First-principles data

TaNiGe in P-62m was studied in optPBE-vdW, where its average volume per atom equals 14.5 Å³/atom.

ZrAgIn in #194 was studied in SevenNet-l3i5 (machine-learned potential), where its average volume per atom equals 20.7 Å³/atom.

D022 NbPd3 (-0.5% isotropic strain within the (110) plane) was studied in optB86b-vdW, where its average volume per atom equals 15.2 Å³/atom. When unstrained NbPd3 (I4/mmm) is measured, the volume is 14.90 Å³/atom (diffraction).

VGe2 in #139 was studied in SevenNet-0 (machine-learned potential), where its average volume per atom equals 14.8 Å³/atom.

Within HISS, RuSn2 in #140 (-1% isotropic strain within the (110) plane) is found to have an average volume per atom of 18.7 Å³/atom. In experiments on unstrained RuSn2 (I4/mcm), the volume is 19.37 Å³/atom (diffraction).

Within hybrid DFT (HSE06), AgCuZnGeTe4 in I-4 (-1.5% biaxial strain in the (001) plane) is found to have an average volume per atom of 28.7 Å³/atom.

Ti3Bi in #223 was studied in WC, where its average volume per atom equals 18.2 Å³/atom.

Hf2Mn3Fe in #166 (ε_[0001] = +1%, uniaxial) was studied in hybrid DFT (HSE06) (remark: doubtful), where its average volume per atom equals 17.4 Å³/atom.

Within SevenNet-l3i5 (machine-learned potential), NaLuBi2O6 in #146 is found to have an average volume per atom of 15.1 Å³/atom.

Within DFT (r2SCAN), Ag2TlPO4 in #121 is found to have an average volume per atom of 14.9 Å³/atom.

Within DFT (LDA), SrPdSb in #187 (ε_[1-100] = +3%, uniaxial) is found to have an average volume per atom of 25.6 Å³/atom.

ScLaCuGa in F-43m was studied in rVV10, where its average volume per atom equals 22.7 Å³/atom.